First-principles data

| Compound | Symmetry | Case | Theory | Remark | Result | measured |
|---|---|---|---|---|---|---|
| Na3InF6 | Fm-3m | - | WC | - | electron effective mass 0.57 m_e | - |
| cubic Cs2AgBiBr6 | - | (001) plane strained biaxially by -1.6% | HSE06 | - | calculated Eg^dir 3.308 eV | Cs2AgBiBr6 (Fm-3m): smallest direct gap 2.5 eV (film, optical absorption) |
| defect chalcopyrite CdIn2Te4 | - | uniaxial strain ∥ [001]: +1.6% | HSE06 | - | calculated E_gap 1.52 eV | unstrained CdIn2Te4 (I-4): band gap 1.27 eV (optical absorption) |
| RbAlO2 | No. 227 | using the CsAlO2 cell parameters | PET-OMat-S (machine-learned potential) | - | B0 78 GPa | - |
| MgZnGe2O6 | R3 | on the lattice of MgZnSn2O6 | PBEsol | - | C13 -21.56 GPa; C33 8.37 GPa; C44 27.13 GPa; isotropic Poisson ratio (VRH) 0.075; vL (polycrystal) 3.738 km/s; transverse acoustic velocity vT in polycrystalline form 2.533 km/s | - |
| Pt3Ge2 | Cmcm | -1.2% uniaxial strain along [010] | SevenNet-0 (machine-learned potential) | - | energy difference ΔE with respect to the unstrained lattice 0.780 meV/atom; σ_uniaxial (tensile > 0) -1.264 GPa | - |
| NaLiNb2O6 | No. 146 | biaxially strained by +1.5% in the (0001) plane, cell otherwise fixed | PW91 | doubtful | orientationally averaged effective hole mass (harmonic average) 2.688 m_e | - |
| ZrMoN2 | No. 166 | - | r2SCAN | - | density of states within about 0.2 eV of the Fermi energy 0.522 states/eV per atom; average vF 4.806 10⁵ m/s | - |
| tetragonal Nb5Ge3 | - | (001) plane strained biaxially by -1% | MACE-MPA-0 (machine-learned potential) | - | volume per atom 16.7 Å^3/atom | - |
| CsScBr2Cl | P4/mmm | +2.25% biaxial strain in the (110) plane | PBE | - | density of states within about 0.2 eV of the Fermi energy 0.567 states/eV per atom | - |
| L10 NiFe | - | (001) plane strained biaxially by +1.2% | PBEsol | - | lattice parameter along the a axis 2.506 Å; lattice constant c 3.500 Å; D_calc 8.655 g/cc; average distance from each atom to its closest neighbor 2.490 Å; shortest center-to-vertex distance in the Ni coordination polyhedron 2.490 Å; longest Ni–neighbour distance in the first coordination sphere 2.506 Å | unstrained NiFe (tetrataenite, P4/mmm): a = 2.533, c = 3.582 Å (X-ray diffraction), density 8.28 g/cm³ |
| HfV | P-6m2 | on the lattice of TiV | PBEsol | - | average distance from each atom to its closest neighbor 2.754 Å; average Hf-site bond length (12 nearest neighbors) 2.765 Å | - |
| SiPCl | No. 1 | uniaxial strain ∥ [001]: +1.6% | r2SCAN+D3(BJ) | - | longest Si–neighbour distance in the first coordination sphere 2.148 Å; ⟨ε⊥⟩ -0.210 % | - |
| Sb2S3 | - | isolated sheet | HSE06@PBE | - | calculated Eg^dir 1.965 eV | - |
| LaZn | No. 221 | - | PBE | - | density of states within about 0.2 eV of the Fermi energy 1.067 states/eV per atom; average vF 4.010 10⁵ m/s; Voigt–Reuss–Hill shear modulus 25.77 GPa; E_Hill 65.35 GPa; C11 68.89 GPa; C12 35.96 GPa | - |
| Pb2ZrNbO6 | No. 107 | - | SevenNet-l3i5 (machine-learned potential) | without LO-TO splitting | ω_max(Γ) 709 1/cm | - |